When AlGa2N3 (space group Imm2, No. 44) is calculated with HSE06 with spin-orbit coupling, the CB-edge spin splitting Δ_c from HSE06 is 0.000 meV, the HSE06+SOC band gap is 3.60 eV, the valence-band-edge spin splitting calculated with HSE06 is 0.000 meV, the linear spin-splitting coefficient at the valence band maximum (HSE06) is 0.00 eV Å, the linear spin-splitting coefficient at the conduction band minimum (HSE06) is 0.00 eV Å and the direct–fundamental bandgap difference ΔE_g in HSE06 with SOC is 0.00 eV. In experiments on AlGa2N3 (alloy, P63mc), the band gap is 4.09 eV (film, photoluminescence peak).
When Sr3GaSbO7 (space group I4mm) is calculated with HSE06 with spin-orbit coupling, the CB-edge spin splitting Δ_c from HSE06 is 0.000 meV, the HSE06+SOC band gap is 3.14 eV, the valence-band-edge spin splitting calculated with HSE06 is 0.000 meV, the α_R (VBM, HSE06) is 0.00 eV Å, the HSE06 Rashba coefficient α_R at the CBM is 0.028 eV Å and the direct–fundamental bandgap difference ΔE_g in HSE06 with SOC is 0.57 eV.
When ClCuH3N (space group I2_13, No. 199) is calculated with HSE06 with spin-orbit coupling, the CB-edge spin splitting Δ_c from HSE06 is 0.000 meV, the HSE06+SOC band gap is 3.66 eV, the valence-band-edge spin splitting calculated with HSE06 is 0.000 meV, the linear spin-splitting coefficient at the valence band maximum (HSE06) is 0.00 eV Å, the linear spin-splitting coefficient at the conduction band minimum (HSE06) is 0.00 eV Å and the direct–fundamental bandgap difference ΔE_g in HSE06 with SOC is 0.90 eV.